Computed values

formula; space group; case; functional; remark; mean atomic volume [Å3/atom]; observed
C40 CrSi2; -; -1.2% uniaxial strain along [0001]; PBEsol; -; 11.5; unstrained CrSi2 (P6422): volume = 12.02 Å³/atom (diffraction)
TiW2C2; Immm; -; BEEF-vdW; -; 11.9; -
MgZr2Zn; P4/mmm; -; HSE06; -; 20.0; -
CsZnI3; Cmc21; -; PBEsol; doubtful: it relaxed to a cell whose proportions differ from the given one's by over 8%; 42.2; -
La2ZrScGe2; Immm; -; PBEsol; -; 24.6; -
PbHg4Se2Te3; R3m; -; LDA; -; 33.2; -
Pb4MgS5; R-3m; at 1 GPa; PBEsol; -; 23.7; -
ScAgZnAl; F-43m; -; r²SCAN; -; 16.9; -
rhombohedral alite (Ca3SiO5); -; +1% uniaxial strain along [0001]; PBEsol; -; 13.5; unstrained Ca3SiO5 (R3m): volume = 13.10 Å³/atom (diffraction)
B2AsN; P-4m2; -; MACE-MPA-0+D3(BJ) (machine-learned potential); -; 9.5; -
In2Al2P3As; Pmm2; -; r²SCAN; -; 23.6; -
CdNb2O6; C2/m; -; HSE06; -; 13.4; -
L12 ZrAl3; Pm-3m; -; WC; -; 16.9; ZrAl3 (I4/mmm): volume = 17.28 Å³/atom (diffraction)
ordered GaP0.75As0.25; P-43m; -; MACE-MPA-0 (machine-learned potential); -; 21.5; -
Zr3IrCu2Zn3; P-62m; -; r²SCAN; -; 16.2; -
CrB-type VB; -; +2.4% biaxial strain in the (100) plane; r²SCAN+D3(BJ); -; 9.1; unstrained VB (Cmcm): volume = 9.16 Å³/atom (295 K, diffraction)